When monoclinic BrIIn2Se2 (space group No. 8) is calculated with HSE06+D3, the calculated density is 4.735 g/cm³, the average nearest-neighbor distance is 2.583 Å, the unit-cell edge length a is 15.36 Å, the unit cell dimension b is 4.155 Å, the lattice parameter c is 7.372 Å and the lattice angle β of the conventional cell is 117.6 °. When monoclinic Al2Si2Y (space group No. 12) is calculated with r2SCAN, the near-Fermi-level density of states (DOS, window half-width ≈ 0.2 eV) is 0.540 states/eV per atom, the direction-averaged Drude plasma frequency is 6.481 eV and the ρ_0λ averaged over transport directions is 9.052 10⁻¹⁶ Ω m². When trigonal As2BiLu3 (space group No. 164) is calculated with HSE06, the theoretical band gap is 0.00 eV. We ran r2SCAN+D3(BJ)-ATM on rhombohedral CuIrSrZn (space group No. 160) and found that its theoretical band gap is 0.00 eV. We ran SOGGA on hexagonal Te4W3 (space group No. 176) and found that its mean atomic volume is 22.8 Å3/atom. When triclinic Hf2S8SeTe (space group No. 2) is calculated with r2SCAN+D3(BJ), the directionally averaged hole effective mass (harmonic mean) is 0.326 mₑ and the highest zone-center phonon frequency of the computed cell is 333.6 cm-1. When W2CSi (space group Imm2) is calculated with r2SCAN, the near-Fermi-level density of states (DOS, window half-width ≈ 0.2 eV) is 0.229 states/eV per atom, the average Fermi velocity is 4.802 10⁵ m/s, the direction-averaged Drude plasma frequency is 3.472 eV and the ρ_0λ averaged over transport directions is 22.90 10⁻¹⁶ Ω m². We ran r2SCANh on CdSrMgMoO6 (space group F-43m) and found that its mean atomic volume is 11.9 Å3/atom. We ran PBEsol on rhombohedral Cu2InSb2Sn (space group No. 160) (cell parameters taken from Au2InSnSb2) and found that its average nearest-neighbor distance is 2.850 Å and its mean distance d_avg of the 8 nearest atoms from the Cu site is 2.900 Å. When Gd3C (space group Immm) is calculated with PBEsol (remark: without LO-TO splitting), the maximum zone-center phonon frequency (no LO-TO splitting) is 371 cm-1. We ran r2SCAN on cubic Bi3Nb4Rh4Sb (space group No. 215) and found that its unit-cell edge length a is 6.284 Å, its calculated density is 10.25 g/cm³ and its average nearest-neighbor distance is 2.685 Å. We ran PBEsol on tetragonal N3Na (space group No. 140) and found that its Debye temperature from elastic constants is 392.9 K. We ran PBEsol on Li2Ca2BrCl5 (space group P1) and found that its theoretical smallest direct gap is 5.324 eV. When monoclinic N2O2Se3 (space group No. 15) is calculated with HSE06+D3(BJ), the formation enthalpy is 0.35 eV per atom. When trigonal BaS3Sr2 (space group No. 164) is calculated with PBEsol+D3(BJ), the theoretical smallest direct gap is 2.529 eV. As measured, As2BaRu2 (I4/mmm) has a resistivity of 170 μΩ cm (polycrystal, 310 K, DC four-probe). When ThCr2Si2-type As2BaRu2 (space group No. 139) is calculated with PBEsol, the electrical resistivity at 300 K is 26.1 μΩ cm. When rhombohedral Ag2F6RbRh (space group No. 148) ((11-20) plane strained biaxially by +1.6%, remaining dimensions unchanged) is calculated with r2SCAN+D3(BJ)-ATM+SOC, the strain energy per atom is 2.250 meV per atom and the average in-plane stress (tensile positive) is 1.341 GPa. When hexagonal AuCoTe2 (space group No. 194) is calculated with HSE06, the lowest q = 0 optical phonon frequency ν_opt (minus sign if imaginary) is 19.05 cm-1. When tetragonal Si3SrZn (space group No. 107) is calculated with PET-OMAD-S (machine-learned potential), the lowest q = 0 optical phonon frequency ν_opt (minus sign if imaginary) is 108.3 cm-1. We ran PET-MAD-S 1.6 (machine-learned potential) on MoPt2 (space group Immm) and found that its lowest q = 0 optical phonon frequency ν_opt (minus sign if imaginary) is 106.6 cm-1. We ran M08-HX on tetragonal AlAsInSb (space group No. 115) and found that its theoretical band gap is 2.92 eV. We ran LDA on tetragonal CaSbSn2 (space group No. 123) ((001) plane strained biaxially by -4.5%, remaining dimensions unchanged) and found that its near-Fermi-level density of states (DOS, window half-width ≈ 0.2 eV) is 0.447 states/eV per atom and its average in-plane stress (tensile positive) is -7.239 GPa. When rhombohedral Al2As4Ga5Sb3 (space group No. 160) ((10-10) in-plane biaxial strain of -0.5%) is calculated with HSE06, the theoretical smallest direct gap is 0.293 eV, the strain energy per atom is 0.580 meV per atom and the average in-plane stress (tensile positive) is -0.719 GPa. When FeCo4Ga3 (space group P4/mmm) is calculated with r2SCAN, the theoretical band gap is 0.00 eV.